PBEsol gives Be4Se3O in P-43m a formation energy from the elements of -1.05 eV/atom.
r2SCAN predicts that In6PN4Sb in P3m1 has a volumetric mass density of 6.226 g/cm^3, an average nearest-neighbor distance of 2.279 Å, a lattice parameter a of 3.569 Å, a lattice constant c of 21.71 Å and an average nearest-neighbor distance at the 4-coordinate N site of 2.172 Å.
PBEsol gives Ba3SiO in Imma (pressure: 1.5 GPa) (remark: without LO-TO splitting) a maximum zone-center phonon frequency (no LO-TO splitting) of 327 1/cm.
r²SCAN+rVV10 predicts that Ti2Nb2Ru in R-3m has a formation energy from the elements of -0.22 eV/atom.
HSE06 gives TiSi2-type titanium digermanide an average volume per atom of 15.7 Å³/atom. Experimentally, it has a volume of 15.97 Å³/atom (diffraction).
r²SCAN+D3(BJ) predicts that Mg2In2S3Te2 in P-3m1 has a minimum optical phonon frequency ω_min at the Γ point (imaginary modes negative) of 23.39 1/cm.
HISS predicts that Nb2GaC MAX phase in P63/mmc (+0.75% biaxial strain in the (0001) plane) has a theoretical E_gap of 0.00 eV.
WC predicts that Sr2AuAl in R3m has a formation energy from the elements of -0.48 eV/atom.
r2SCAN predicts that K2TlAsCl6 in R3 ((11-20) plane strained biaxially by +1.6%, remaining dimensions unchanged) has a minimum optical phonon frequency ω_min at the Γ point (imaginary modes negative) of 25.46 1/cm.
PBEsol gives B3AlPSb3 in R3m a formation energy from the elements of 0.36 eV/atom.
r2SCAN predicts that Os4Al3Si in P4/mmm has an electronic density of states near the Fermi level (within about 0.2 eV) of 0.546 states/eV per atom, a modulus of rigidity (Hill average) of 138.5 GPa, a Hill Young's modulus E_H of 354.6 GPa, a c11 of 439.0 GPa, a c12 of 194.9 GPa and a c13 of 182.7 GPa.
PBEsol predicts that CsKPbF6 in P3m1 has a theoretical minimum direct energy gap of 3.693 eV.